Computed values

[PET-MAD-S 1.6 (machine-learned potential)] Ag2CuSbSe4 (space group I-4): compression modulus = 51 GPa
[DD-RSH-CAM] SO₃ (space group #14), +3% shear deformation between [001] and [010]: calculated Eg (direct) = 11.01 eV
[r²SCAN+D3(BJ)] Cd2SrWO6 (space group C2/m): electron effective mass = 0.65 m_e
[HSE12] Ni2Ta4S7O5 (space group Amm2) (remark: doubtful): volume = 19.4 Å³/atom
[PBEsol] WZr₂Si₂ (space group #127): E_f = -0.81 eV per atom
[PET-MAD-S 1.6 (machine-learned potential)] Ca₄Cd₂SbAsBi₂ (space group #8): lowest optical-branch frequency at the BZ center (negative for an imaginary mode) = 45.40 cm⁻¹
[HSE06] rhombohedral FeBiO₃, ε_biax = -3% in the (0001) plane, all other strains zero: magnetization M = 0.00 μB/atom; vs measured: FeBiO3 (perovskite): saturation moment per atom = 0.01 μB (in a saturating field, 5 K, weak ferromagnetism of canted antiferromagnet, epitaxial film, SQUID magnetometry)
[LDA] ScCuO₂ (space group #12): volume = 12.1 Å³/atom; vs measured: ScCuO2 (P63/mmc): volume = 12.79 Å³/atom (250 K, diffraction)
[rSCAN] Ta₃Sb (space group #221) (remark: doubtful): DOS near EF (about ±0.2 eV) = 0.244 states/eV per atom, average electron speed at the Fermi level = 3.707 10⁵ m/s
[M05-2X] Sc₂MgGeO₆ (space group #164): calculated Eg (direct) = 3.950 eV
[HSE06] YSi2 (space group P6/mmm), +1.2% uniaxial strain along [1-100]: lowest optical-branch frequency at the BZ center (negative for an imaginary mode) = 108.5 cm⁻¹
[PET-OMAD-S+D3(BJ) (machine-learned potential)] HgZn2Te3 (space group Imm2): G_VRH = 18.15 GPa, Hill-averaged Young's modulus = 48.69 GPa, ν (Hill average) = 0.341, longitudinal wave velocity of the polycrystalline aggregate = 3.316 km/s, transverse elastic wave velocity in the polycrystal = 1.629 km/s, Debye characteristic temperature from elastic data = 177.5 K
[HISS] GaZn₂AgSr (space group #44), same cell size and shape as SrMgZn₂Ga: DOS near EF (about ±0.2 eV) = 0.475 states/eV per atom
[SCAN+rVV10] MnAuPt₆ (space group #225) (remark: not the ground state): spin polarization around the Fermi energy = -12.19 %, largest on-site spin moment = 4.126 Bohr magnetons
[HSE06] ZrCoNiZn (space group F-43m), +1% uniaxial strain along [111], other dimensions held: calculated band gap = 0.00 eV
[PBEsol] SnZnIn₂N₄ (space group #6) (remark: without LO-TO splitting): highest optical phonon frequency at Γ = 609 cm⁻¹
[LDA] Sn₃AuSr (space group #107): E_f = -0.50 eV per atom
[SevenNet-l3i5 (machine-learned potential)] In₂MgGeN₄ (space group #121): G_VRH = 62.50 GPa, Hill-averaged Young's modulus = 162.5 GPa, C11 = 186.3 GPa, C12 = 105.2 GPa, C13 = 114.9 GPa, C33 = 176.3 GPa
[HSE06] In₃Cd₃P₃Se₂S (space group #8), under an applied pressure of 0.5 GPa: calculated Eg (direct) = 1.460 eV
[TM] TaCu (space group P-6m2): E_f = 0.29 eV per atom
[HSE06] Ir₈Mn (space group #139): volume = 14.0 Å³/atom
[HSE06] Na₆K₃As₂P (space group #71), (010)-plane biaxial strain: -1.5%: volume = 24.0 Å³/atom
[PET-OMAD-S (machine-learned potential)] AlGa₃Mg₂O₈ (space group #160): compression modulus = 174 GPa
[HSE06] Al₃Ca₂Ge (space group #187): calculated band gap = 0.00 eV
[PBEsol] Pd3Mg (space group I4/mmm): DOS near EF (about ±0.2 eV) = 0.712 states/eV per atom, average electron speed at the Fermi level = 2.683 10⁵ m/s
[PBEsol+SOC] AuLiNi₆Pt₄ (space group #139): magnetization M = 0.30 μB/atom
[r2SCAN] TaCo2Al (space group P4/mmm): crystallographic density Dx = 10.76 g/cm^3, nearest-neighbor distance averaged over all atoms = 2.503 Å, lattice parameter along the a axis = 2.779 Å, cell length c = 6.506 Å, ⟨d⟩ from the Co site to its 13 NNs = 2.653 Å
[PET-OMAD-S (machine-learned potential)] ordered Sc₀.₇₅Al₀.₂₅N (space group #221), under uniaxial strain of -2.25% in the [001] direction, other dimensions fixed: strain-induced change in total energy = 7.646 meV per atom, σ (uniaxial, tension positive) = -10.76 GPa
[r2SCAN] Sn₂Ca₄TeSe₅ (space group #12): volume = 27.9 Å³/atom
[PET-OMat-S (machine-learned potential)] HgAs₄Sb₄S (space group #160) (remark: doubtful: it relaxed to a cell whose proportions differ from the given one's by over 8%): volume = 36.0 Å³/atom
[HSE06] Zn8SeTe7 (space group P3m1), -2% biaxial strain in the (10-10) plane (remark: without LO-TO splitting): highest optical phonon frequency at Γ = 231 cm⁻¹
[PBEsol] InGa2BAsP3 (space group Cm) (remark: doubtful: the gap is so narrow that the bands may be inverted): direction-averaged hole mass mh (harmonic mean) = 0.158 m_e